Experiment gives PbS (Fm-3m) at ambient pressure a volume of 26.15 Å³/atom (diffraction). GGA-PBEsol gives galena (PbS) (Fm-3m) (at 2 GPa) a cell volume per atom of 24.9 Å3/atom.